Simulation summary

Ta4MoIr3 (space group I4/mmm)
functional: r2SCAN+SOC
density of states within about 0.2 eV of the Fermi level: 0.882 states/eV per atom

La<sub>2</sub>Fe<sub>2</sub>O<sub>3</sub>S<sub>2</sub> (space group No. 139), uniaxial [110] strain of -1.2%
functional: GGA-PBEsol
density of states within about 0.2 eV of the Fermi level: 0.528 states/eV per atom
spin polarisation near the Fermi level: -32.13 %
largest spin moment on one atom: 2.989 μB
energy relative to the unstrained cell: 1.285 meV/atom
uniaxial stress, positive in tension: -1.937 GPa
experimental value: unstrained La2Fe2O3S2 (anti-Sr2MnO2Mn2Sb2 type, tetragonal, I4/mmm): ordered moment = 3.3 μB (for Fe, 1.8 K, neutron powder diffraction)

CaRh<sub>3</sub>Ge<sub>2</sub> (space group No. 191), uniaxial [0001] strain of -3%
functional: HISS
remark: doubtful: differences from other cells or methods may come from unequal k-meshes, smearings or other settings
density of states within about 0.2 eV of the Fermi level: 0.230 states/eV per atom

UB<sub>2</sub>C (space group No. 51)
functional: mBEEF
density of states within about 0.2 eV of the Fermi level: 1.073 states/eV per atom